Simulation summary

At the HSE06@PBE level, a nanosheet of zirconium tin sulfide (ZrSn2S6) (#12) (thickness 1 layer) shows an EA of 5.29 eV. At the DFT-PBEsol level, the (100) facet of SnSiO4 (#4) (9.3 Å thin film) shows an EA of 5.69 eV. At the PW91 level, the (100) facet of Zn2BVAs4 (#82) (5.3 Å thin film) shows an EA of 4.46 eV. According to DFT-PBE, a nanosheet of MoSTe (remark: doubtful) has an EA of 3.39 eV. At the DFT-r2SCAN level, the (101) facet of defect stannite zinc thiogallate (9.3 Å thin film) shows an EA of 4.05 eV. According to DFT-r2SCAN, the (110) facet of magnesium cadmium selenide (MgCdSe2) (#122) (8.5 Å thin film) has an EA of 3.77 eV. At the DFT-HSE06 level, the (001) facet of copper tantalum sulfide (CuTaS3) (#62) (17.5 Å thin film) shows an EA of 4.95 eV. According to DFT-r2SCAN, the (11-20) facet of scandium indium nitride (ScInN2) (#156) (7.1 Å thin film) has an EA of 3.07 eV. When AlN (phase not stated) is measured, the electron affinity is 1.9 eV (clean surface, approximate). According to LAK, the (110) facet of rock-salt aluminum nitride (10.0 Å thin film) has an EA of 3.11 eV. According to HSE06@PBE, the (11-20) facet of SnGeSSe (#160) (8.0 Å thin film) has an EA of 3.69 eV. According to rSCAN, the (010) surface of In2GaP3 (Imm2) (18.2 Å film) has an EA of 3.96 eV. According to DFT (LDA), the (001) facet of BiS2 (bismuth disulfide) (#12) (22.0 Å thin film) has an EA of 4.04 eV. According to DFT-PBE, the (010) facet of InGaAlBSb4 (#8) (8.5 Å thin film) has an EA of 4.00 eV. According to DFT-PBE, a neutral sulfur antisite on the molybdenum site (S_Mo) in a sheet of molybdenum tungsten sulfide (MoW2S6) (36 atoms/cell) has an EA of 4.66 eV. At the PBE0@PBE level, the (10-10) facet of lonsdaleite silicon (10.0-Å-thick slab passivated with hydrogen) (remark: doubtful: differences from other cells or methods may come from unequal k-meshes, smearings or other settings) shows an EA of 3.12 eV. According to DFT (LDA), the (010) surface of Sc2TiSiO7 (Cm) (8.6 Å film) has an EA of 2.77 eV. At the DFT-PBEsol level, the (100) surface of In2SeS (Pmn21) (8.1 Å film) shows an EA of 4.53 eV. According to DFT-r2SCAN, the (010) surface of Cu2SnS3 (Cc) (16.9 Å film) has an EA of 4.73 eV. At the HSE06@PBE level, the (11-20) facet of GaBN2 (#156) (4.3 Å thin film) shows an EA of 3.29 eV. According to DFT-PBEsol, the (11-20) facet of Pb2SSe (#166) (8.5 Å thin film) has an EA of 3.52 eV. According to SCAN, the (11-20) facet of Al3Sb2As (#156) (6.4 Å thin film) has an EA of 4.99 eV. As measured, CaO (Fm-3m) has an electron affinity of 1 eV. According to PBE+D3(BJ), the (110) facet of rock-salt quicklime (3.4 Å thin film) has an EA of 1.51 eV. At the DFT-r2SCAN level, a nanosheet of SnGePI shows an EA of 4.13 eV. According to optB86b-vdW, the (11-20) facet of magnesium zinc oxide (MgZnO2) (#156) (8.2 Å thin film) has an EA of 3.74 eV. According to DFT-PBEsol, a nanosheet of GeBiSbTe4 (#160) (2-layer) (remark: doubtful) has an EA of 4.33 eV. In the lab, GeSe (Pnma) shows an electron affinity of 4.27 eV (ionisation energy less the band gap). At the DFT-PBE level, a nanosheet of alpha-germanium selenide (#62) (2-layer) shows an EA of 3.49 eV. At the HSE06+D4 level, the (11-20) facet of In2CS (#156) (7.6 Å thin film) shows an EA of 4.11 eV. In experiments on InSe (layered, R3m), the electron affinity is 4.45 eV (few layers). According to PBE+D3(BJ), a nanosheet of beta-indium monoselenide (3-layer) has an EA of 4.69 eV. At the r2SCAN+rVV10 level, the (11-20) surface of Al2NP (P3m1) (7.0 Å film) shows an EA of 3.55 eV. According to r2SCAN+SOC, a slab cut parallel to the (10-10) plane of GeTe (germanium telluride) (film thickness ~7 Å) has an EA of 4.17 eV. According to HSE06@PBE, the (100) surface of In2AlAs3 (I-4m2) (4.2 Å film) has an EA of 3.33 eV. At the RPBE level, the (010) facet of scotlandite (lead sulfite) (10.6 Å thin film) shows an EA of 2.64 eV.